First-principles data

DFT-HSE06 run on ScVCr2O6 [R3], neutral Sc-on-V antisite, 40-atom cell finished: calculated widest gap near the Fermi level = 2.904 eV, calculated gap between filled and empty levels = 2.904 eV, net spin moment of the cell = 18 μB, largest spin moment on one atom = 2.593 μB
DD-r²SCANH run on Li2BF5 [Fddd, #70], Si_{B} center, 1 in 4 (remark: doubtful) finished: calculated widest gap near the Fermi level = 6.996 eV
DFT-HSE06 run on InGa3Se3S, Si substituting for Ga (next to 1 In, 1 S and 2 Se) in a sheet, 1 in 12 finished: calculated widest gap near the Fermi level = 2.401 eV, calculated gap between filled and empty levels = 0.000 eV
vdW-DF-cx run on Ga3AlPAs3 [P3m1, #156], Sb_{P} center, 1 in 4 finished: calculated widest gap near the Fermi level = 0.721 eV, calculated gap between filled and empty levels = 0.721 eV
r²SCANh run on β2-Na2ThF6 finished: calculated widest gap near the Fermi level = 8.608 eV, calculated gap between filled and empty levels = 8.608 eV
r²SCAN+D4 run on AuAgC4N4 [P2/c] finished: calculated widest gap near the Fermi level = 2.910 eV, calculated gap between filled and empty levels = 2.910 eV
DFT (LDA) run on c-BP, Cr_{B} center, 1 in 27 finished: calculated widest gap near the Fermi level = 0.295 eV, calculated gap between filled and empty levels = 0.000 eV [measured: undoped BP (adamantine, F-43m): band gap = 2.0 eV (300 K)]
DD-r²SCANH run on Rb4Cl3Br [I4/mmm, #139], Te_{Cl} center (site 1 of 2), 1 in 15 (remark: doubtful) finished: calculated widest gap near the Fermi level = 3.700 eV
HISS run on InGaZnO4 [R3m], Au substituting for Ga, 1 in 4 finished: calculated widest gap near the Fermi level = 3.942 eV, calculated gap between filled and empty levels = 3.942 eV [measured: undoped InGaZnO4 (R-3m): band gap = 3.27 eV (powder, optical gap)]
DFT-HSE06 run on In2Ga3P4As [Cm] finished: calculated widest gap near the Fermi level = 1.092 eV, calculated gap between filled and empty levels = 1.092 eV
DFT-HSE06 run on BeZn3O4 [Pmn21], Ga substituting for Zn (site 2 of 2), 1 in 12 finished: calculated widest gap near the Fermi level = 3.122 eV, calculated gap between filled and empty levels = 0.000 eV
DFT-HSE06 run on ZrSiO4 [I4_1/amd, #141] finished: calculated widest gap near the Fermi level = 6.490 eV, calculated gap between filled and empty levels = 6.490 eV [measured: band gap = 6.5 eV (body-centred tetragonal, approximate experimental value)]
HLE17 run on YVO4 [I41/amd] finished: calculated widest gap near the Fermi level = 2.966 eV, calculated gap between filled and empty levels = 2.966 eV [measured: optical gap = 4.0 eV (approximate absorption edge)]
DFT-r2SCAN run on Cu2HgSiS4 [Pmn2_1, #31], Te_{S} center (site 3 of 3), 1 in 16 finished: calculated widest gap near the Fermi level = 0.719 eV, calculated gap between filled and empty levels = 0.719 eV
OFR2 run on M'-YTaO4 [P2/c], Cd substituting for Y, 1 in 4 finished: calculated widest gap near the Fermi level = 4.002 eV, calculated gap between filled and empty levels = 0.000 eV [measured: YTaO4 (P2/c): optical gap = 5.1 eV (at an unstated temperature, from absorption and luminescence, on a powder)]
DSH run on beta-Si3N4 [P6_3/m, #176], Be_{Si} center, 1 in 18 (remark: doubtful: the moment doesn't fit the electron count, so bands are partly filled on this k-mesh) finished: calculated widest gap near the Fermi level = 3.933 eV, calculated gap between filled and empty levels = 0.000 eV, net spin moment of the cell = 1.5 μB, largest spin moment on one atom = 0.543 μB [measured: undoped Si3N4 (amorphous): band gap = 5.0 eV (approximate value)]